- Zr3CN2 in P-3m1: r²SCAN theoretical energy band gap 0.00 eV
- Ti4GaC2Bi in P-6m2, +1.5% uniaxial strain along [0001]: RPBE theoretical energy band gap 0.00 eV
- monoclinic Cd4PbS5 in C2/m, No. 12: HSE theoretical energy band gap 1.37 eV
- trigonal W2Ta in P-3m1, No. 164: GGA-PBEsol theoretical energy band gap 0.00 eV
- hexagonal WZrC2 in P-6m2, No. 187, (0001) biaxial strain, ε = -1.2%: DFT-LDA theoretical energy band gap 0.00 eV
- tetragonal Ta2O5 in I4/mmm, No. 139: HSE06@PBE theoretical energy band gap 3.46 eV [measured: Ta2O5 (phase not stated): band gap 3.9 eV]
- rhombohedral ordered Sc0.5Al0.5N in R-3m, No. 166, at the lattice parameters of InAlN2: HSE theoretical energy band gap 2.10 eV
- orthorhombic WSnO5 in Pmc2_1, No. 26: GGA-PBEsol theoretical energy band gap 1.33 eV
- cubic SnC in F-43m, No. 216, at the lattice parameters of WC: GGA-PBEsol theoretical energy band gap 1.14 eV
- NaAsNBr in R3m: r2SCAN+D3(BJ) theoretical energy band gap 1.25 eV
- rutile SnO2 in P42/mnm, -2% biaxial strain in the (001) plane: GW (G₀W₀@PBE) theoretical energy band gap 2.00 eV [measured: SnO2 (P42/mnm): band gap 3.5 eV (n-type electrode)]
- vacancy-ordered double perovskite PtCs2Cl6, +0.5% [111] uniaxial strain: HSE06@PBE theoretical energy band gap 3.41 eV [measured: unstrained PtCs2Cl6 (Fm-3m): optical gap 2.16 eV (powder)]
- cubic Cs2GeF6 in Fm-3m, No. 225: BLYP theoretical energy band gap 6.40 eV
- trigonal SnHfS4 in P3m1, No. 156, +1.5% shear, axes [1-100] and [11-20]: GW (G₀W₀@PBE) theoretical energy band gap 1.96 eV
- rutile HfO2, +3% equibiaxial strain in (001), other strain components zero: r²SCAN theoretical energy band gap 4.24 eV [measured: unstrained HfO2 (phase not stated): band gap 5.65 eV (indirect)]
- cubic Zn2Ti in Fd-3m, No. 227, Fd-3m input geometry: GGA-PBEsol theoretical energy band gap 0.00 eV
- GaB2As3 in P3m1, on the lattice of AlB2As3: HSE theoretical energy band gap 0.79 eV
- trigonal Cd3SSe2 in P3m1, No. 156: HSE06@PBE theoretical energy band gap 1.34 eV
- Gd3AlC in Pm-3m, +1% biaxial strain in the (001) plane, other dimensions held: DFT-LDA theoretical energy band gap 0.00 eV
- tetragonal ZnCoPb2O4 in P4/mmm, No. 123: DFT-LDA theoretical energy band gap 0.00 eV
- Sn2SeS3 in R-3m: HSE06@PBE theoretical energy band gap 1.52 eV
- orthorhombic TaPb2ScO6 in Pmm2, No. 25, -1% [001] uniaxial strain: HSEsol theoretical energy band gap 3.64 eV
- MnCoPdNi in Pmm2, -1% biaxial strain in the (001) plane: DFT-LDA theoretical energy band gap 0.00 eV
- tetragonal Sn2LaKO6 in P4/mmm, No. 123: HSE06@PBE theoretical energy band gap 3.53 eV